First-principles data

Within DFT (PBE), the (001) surface of LuNbO4 [P2/c] (7.8 Å film) is found to have an E_vac − E_CBM of 3.93 eV.
Within DFT (PBE), a 2D sheet of rhombohedral SbVC2 [#160] (layer count 2) (remark: doubtful) is found to have an E_vac − E_CBM of 5.41 eV.
A sheet of MoSeTe [Pm] (2 layers) was studied in HSE06 hybrid DFT (remark: doubtful), where its E_vac − E_CBM equals 3.74 eV.
The (100) surface of HfZrO4 [Cmmm] (6.9 Å film) was studied in rev-vdW-DF2 (remark: doubtful: the cell isn't fully relaxed), where its E_vac − E_CBM equals 3.62 eV.
Within LAK, the (001) surface of orthorhombic Pb3Se2Te [#71] (t_film = 13.2 Å) is found to have an E_vac − E_CBM of 3.45 eV.
Within r2SCAN+D3(BJ), a sheet of ZrSeTe [P3m1] (2 layers) is found to have an E_vac − E_CBM of 4.96 eV.
Within HSE06 hybrid DFT, the (11-20) surface of trigonal CaCd2As2 (calcium cadmium arsenide) [#164] (t_film = 8.7 Å) is found to have an E_vac − E_CBM of 3.45 eV.
The (11-20) surface of rhombohedral TlYS2 (thallium yttrium sulfide) [#166] (t_film = 7.9 Å) was studied in HSE06@PBE, where its E_vac − E_CBM equals 2.69 eV.
The (311) surface of diamond cubic Si (hydrogen-terminated film, 9.8 Å thick) was studied in HSE06@PBE, where its E_vac − E_CBM equals 3.38 eV.
Within HSE06@PBE, the (10-10) surface of wurtzite GaN (t_film = 8.4 Å) is found to have an E_vac − E_CBM of 3.87 eV. As measured, it has an electron affinity of 4.06 eV ((10-10) face, scanning tunnelling spectroscopy in vacuum).
Within PBE+D3, the (11-20) surface of trigonal Ga2AlP3 (gallium aluminum phosphide) [#156] (t_film = 5.7 Å) is found to have an E_vac − E_CBM of 4.99 eV.
The (001) surface of reidite (ZrSiO4) [#88] (t_film = 10.6 Å) was studied in DFT (PBE), where its E_vac − E_CBM equals 3.41 eV.